First-principles data

When Mo2Cu (I4/mmm) (on the lattice of Mo2Al) is calculated with DFT-PBEsol, the density of states N(E) averaged over approximately EF ± 0.2 eV is 1.038 states/eV per atom, the avg. Fermi velocity vF is 3.041 10⁵ m/s, the free-carrier plasma energy averaged over all directions is 5.143 eV, the free-carrier plasma energy in the ab plane is 5.259 eV, the ħω_p,c is 4.903 eV and the direction-averaged ρλ is 7.682 10⁻¹⁶ Ω m².
We ran DFT-r2SCAN on rock-salt TiN (Fm-3m) and found that its density of states N(E) averaged over approximately EF ± 0.2 eV is 0.408 states/eV per atom, its avg. Fermi velocity vF is 7.259 10⁵ m/s, its free-carrier plasma energy averaged over all directions is 7.861 eV and its direction-averaged ρλ is 6.006 10⁻¹⁶ Ω m². As measured, TiN (Fm-3m) has a plasma energy of 7 eV.
We ran MS2 on CaTa2O6 (P4/mmm, no. 123) (remark: doubtful) and found that its electron effective mass is 0.41 m_e.
We ran SCAN on GaAl2B2As5 (Imm2) and found that its calculated band gap Eg is 0.66 eV.
We ran DFT-PBEsol on AlB2-type ScB2 (-1.6% isotropic strain within the (0001) plane) and found that its density of states N(E) averaged over approximately EF ± 0.2 eV is 0.312 states/eV per atom, its avg. Fermi velocity vF is 6.140 10⁵ m/s, its E(ε) − E(0) is 8.914 meV/atom and its mean biaxial stress (tension positive) is -9.097 GPa.
When GaScInN3 (P2/m, no. 10) is calculated with DFT-PBEsol, the shear modulus (VRH average) is 99.29 GPa, the Young's modulus (Voigt–Reuss–Hill average) is 246.2 GPa, the isotropic Poisson ratio (VRH) is 0.240, the longitudinal sound speed in the polycrystalline material is 6.558 km/s, the transverse acoustic velocity vT in polycrystalline form is 3.837 km/s and the elastic-constant Debye temperature TD is 567.1 K.
We ran HISS on BaCd2Ge2 (Fmmm) and found that its V/N is 24.9 A^3/atom. In the lab, BaCd2Ge2 (I4/mmm) shows a volume of 25.03 Å³/atom (298 K, diffraction).
When Rb2KCu3Cl6 (C2/m, no. 12) is calculated with DFT-r2SCAN, the largest normal-mode wavenumber at the simulation cell's Brillouin-zone center is 413.9 cm⁻¹ and the energy of mixing ΔE_mix (reference states: KCuCl2 and RbCuCl2, both in space group R-3m) is 0.433 meV/atom.